Calculated properties

Within DFT-LDA, Bi₃N₅ (Imm2, No. 44) (remark: doubtful) is found to have an electronic DOS in a window of about ±0.2 eV centered on the Fermi energy of 0.227 states/eV per atom.
barium iron arsenide (I4/mmm, No. 139) (at 20 GPa) was studied in DFT (PBEsol), where its lattice parameter a equals 3.815 Å, its length of lattice vector c equals 10.92 Å, its ρ equals 8.337 g/cm³ and its ⟨dNN⟩ equals 2.409 Å.
Within MACE-MPA-0 (machine-learned potential), ordered CdSe₀.₂₅Te₀.₇₅ (P4̄m2, No. 115) is found to have a bulk modulus B0 of 34 GPa.
Within WC, SnGeSeTe (R3m) (remark: doubtful) is found to have a directional harmonic mean hole mass ⟨1/mh*⟩⁻¹ of 0.206 m0.
HfReS₂Te₂ (Imm2, No. 44) (biaxially strained by +1% in the (001) plane) was studied in PET-MAD-S 1.6 (machine-learned potential), where its strain-induced change in total energy equals 1.232 meV/atom and its mean biaxial stress (tension positive) equals 0.797 GPa.
Within optB88-vdW, ordered WNbS₁.₅Se₂.₅ (Pm, No. 6) (remark: doubtful) is found to have an electronic DOS in a window of about ±0.4 eV centered on the Fermi energy of 0.480 states/eV per atom.
ordered Cd₀.₅Zn₀.₅SnO₃ (R3, No. 146) was studied in SevenNet-l3i5 (machine-learned potential), where its C44 equals 20.73 GPa, its ν (Hill average) equals 0.370, its longitudinal sound velocity vl (polycrystalline) equals 5.185 km/s, its transverse elastic wave velocity in the polycrystal equals 2.357 km/s and its Debye temperature ΘD from the average sound velocity equals 338.8 K.
ordered Ga₀.₅Al₀.₅As₀.₅Sb₀.₅ (P3m1, No. 156) (biaxially strained by -0.5% in the (0001) plane) was studied in PBE0 (remark: doubtful: the run may have ended in a false, metastable or unconverged electronic or spin state), where its calculated band gap Eg equals 0.55 eV.
Within PET-OMAD-S (machine-learned potential), ordered MgGe₀.₅Si₀.₅N₂ (Pc, No. 7) (+2.4% [100] uniaxial strain) is found to have a V/N of 11.4 Å³ per atom.
Within PBE0@PBE, Ag2MgGeS4 (I-4) is found to have a calculated min. direct gap of 3.005 eV.
Within HSE06@PBE, Na₃TaSe₄ (I4̄3m, No. 217) is found to have a calculated band gap Eg of 2.58 eV.
Li2ClBr (P3m1) (-1% biaxial strain in the (0001) plane) was studied in DFT (PBEsol) (remark: without LO-TO splitting), where its highest phonon wavenumber at q = 0 (without LO–TO splitting) equals 377 cm⁻¹.
An isolated sheet of GaAsSe₂Te was studied in RPBE (remark: doubtful), where its E_vac − E_VBM equals 5.05 eV.
Within DFT (PBE), an isolated sheet of ordered W₀.₂₅Mo₀.₇₅S₀.₂₅Se₁.₇₅ (both in-plane lattice constants changed by -2%) (remark: doubtful) is found to have an electron affinity of 3.81 eV.
Within DFT (PBE), ordered Ga₀.₅Al₀.₅Sb (Pmc2₁, No. 26) is found to have a bulk modulus B0 of 47 GPa.
RuOs (Cmmm, No. 65) was studied in DFT (PBE), where its total magnetic moment per atom equals 0.53 Bohr magnetons per atom.
WVS₃Te (P3m1, No. 156) was studied in PBE+D3(BJ), where its calculated band gap Eg equals 0.00 eV.
Within GFN1-xTB (tight binding), Ga5P4As (R3m) is found to have a V/N of 22.8 Å³ per atom.
Na2BiSbO4 (P1) was studied in DFT (PBE), where its directional harmonic mean hole mass ⟨1/mh*⟩⁻¹ equals 1.193 m0 and its relative energy vs. the C2 ordering with 100% heteroatomic pairs equals 5.507 meV/atom.
Zr₃SiO₈ (P4̄3m, No. 215) (+3.6% axial strain along [110] at fixed cross-section) was studied in DFT (PBEsol), where its strain-induced change in total energy equals 13.41 meV/atom and its σ_uniaxial (tensile > 0) equals 11.35 GPa.
Within SevenNet-0 (machine-learned potential), TiHf₃C₃N (R3m, No. 160) (+2% biaxial strain parallel to (0001), zero out-of-plane strain) is found to have a strain-induced change in total energy of 16.85 meV/atom and a mean biaxial stress (tension positive) of 10.98 GPa.
Si2CO6 (C2) (+2% uniaxial strain along [010], other dimensions held) was studied in HSE06@PBE, where its calculated min. direct gap equals 8.073 eV.
Within DFT (PBE), SnSi₅C₆ (P3m1, No. 156) is found to have a calculated min. direct gap of 2.536 eV.
Experiment gives MnTe (Fm-3m) a volume of 26.73 Å³/atom (diffraction). Within DFT (PBE), manganese monotelluride (P6₃/mmc, No. 194) (remark: doubtful: it relaxed to a cell whose proportions differ from the given one's by over 8%) is found to have a V/N of 22.8 Å³ per atom.
CrNbVN₃ (P6̄2m, No. 189) was studied in revPBE, where its electronic DOS in a window of about ±0.4 eV centered on the Fermi energy equals 0.348 states/eV per atom, its spin polarization ratio near the Fermi energy equals 30.03 % and its highest spin moment of any atom equals 1.256 μB.
Within DFT (PBEsol), CrTiN₂ (P6₃/mmc, No. 194) (with the lattice vectors of CrMoN₂) is found to have a total magnetic moment per atom of 0.11 Bohr magnetons per atom.
In₂GaAl₃N₆ (Cm, No. 8) was studied in DFT (PBEsol), where its calculated min. direct gap equals 1.464 eV.
disilver carbonate (C2/m, No. 12) (with the lattice vectors of Na₂CO₃) was studied in DFT (PBE) (remark: without LO-TO splitting), where its highest phonon wavenumber at q = 0 (without LO–TO splitting) equals 1376 cm⁻¹.
Within DFT (PBE), Li4Cl3Br (Cmmm) (-2% uniaxial strain along [100]) (remark: without LO-TO splitting) is found to have a highest phonon wavenumber at q = 0 (without LO–TO splitting) of 400 cm⁻¹.
Within r2SCAN meta-GGA, Mg₂InVO₆ (Cc, No. 9) (biaxially strained by +1% in the (001) plane) is found to have a calculated band gap Eg of 2.31 eV.
Within EAM (force field), CoPt2Cu (P2/m) is found to have a bulk modulus B0 of 213 GPa.
Within DFT (PBE), ordered InSb₀.₅As₀.₅ (P4̄m2, No. 115) (at 2 GPa) is found to have a lattice parameter a of 4.476 Å, a length of lattice vector c of 6.315 Å, a ρ of 5.596 g/cm³, a ⟨dNN⟩ of 2.709 Å, a minimum first-shell coordination distance d_min of Sb of 2.801 Å and a maximum distance from Sb to its first-shell neighbors of 2.801 Å.